Simulation summary

Calculations on MgZrN2 (1 1 0) in I41/amd (thickness t = 4.7 Å) with PET-OMAD-S (machine-learned potential) yield a surface energy of 2.88 J m-2.
Calculations on BaGaAlTe4 in P4/nbm with PBEsol (remark: doubtful) yield a static ε_r of 12.0.
Calculations on GeSiCSn (1 0 0) in Pmm2 (thickness t = 16.2 Å) with r²SCAN+SOC yield a calculated band-gap energy of 0.00 eV.
Calculations on KNaMoO2F4 (1 0 0) in P4/nmm (thickness t = 6.0 Å) with r2SCAN yield a calculated smallest valence-to-conduction band gap at the same k-point of 2.646 eV.
Calculations on HfZr2Zn3 (1 1 0) in P4/mmm (thickness t = 9.3 Å) with r²SCAN+SOC (remark: doubtful: it includes the strain energy of another functional's geometry) yield a surface energy of 1.88 J m-2.
With mBEEF, we obtain for Mg15Sb in P-6m2 an average DOS within approximately ±0.4 eV of the Fermi level of 0.370 states/eV per atom.
With HSE06+D3, we obtain for Bi6Se4S2Te3 in Cm a density of 7.346 g/cc, a mean nearest-neighbour (NN) spacing of 2.880 Å, a lattice parameter a of 7.263 Å, a unit-cell edge length b of 12.57 Å, a c lattice constant of 10.27 Å and a conventional-cell β of 103.6 deg.
With PBEsol+DMFT, we obtain for FeGaGe (0 1 0) in Fddd (thickness t = 6.4 Å) a long-time d-shell moment in the paramagnet (maximum over sites) of 1.529 Bohr magnetons, a largest unscreened (instantaneous) d-shell local moment of 2.153 Bohr magnetons and a quasiparticle mass renormalization of 3.134.
With PBEsol, we obtain for Sr11LuO24 in Amm2 a largest atomic spin magnetic moment of 0.464 Bohr magnetons.
Calculations on the (010) surface of Zn2Ga3Al3 in Immm (9.9 Å film) with HSE06 (remark: doubtful: it includes the strain energy of another functional's geometry) yield a surface energy of 0.73 J m-2.
Calculations on K2VCl3F (0 1 0) in Immm (thickness t = 4.9 Å) with PBEsol+SOC (remark: not the ground state) yield a total magnetic moment per atom of 0.43 μB per atom.
With HSE06, we obtain for P-site Pt (PtP) (site 1 of 2) in cadmium diphosphide in Pna21 (substituted fraction x = 1/32) a calculated largest spacing between adjacent energy levels near the Fermi level of 1.327 eV and a calculated E_LUMO − E_HOMO of 0.000 eV. Experiment gives undoped CdP2 (P43212) a band gap of 2.02 eV (single crystal, 293 K).
With r2SCAN, we obtain for Ag3SbO4 in P4122 (remark: doubtful: the gap is so narrow that the bands may be inverted) a hole effective mass (harmonic mean over directions) of 2.267 mₑ.
With HSE06, we obtain for Al-site Sn (SnAl) in YPt2Al3 in P-3m1 (substituted fraction x = 1/27) (remark: doubtful: it includes the strain energy of another functional's geometry) a ΔE_sub of 1.04 eV.
Calculations on Y6P3TeSe2 in P-1 with HSE06 yield an average DOS within approximately ±0.4 eV of the Fermi level of 0.279 states/eV per atom.
With r2SCAN, we obtain for Ti-site La (LaTi) in anatase titania in I41/amd (substituted fraction x = 1/10) a lattice parameter a of 3.821 Å, a c lattice constant of 10.08 Å, a doped-site bond distance d_avg, averaged over the 6 nearest neighbours of 2.316 Å and a lattice volume change on a per-atom basis of 7.590 %.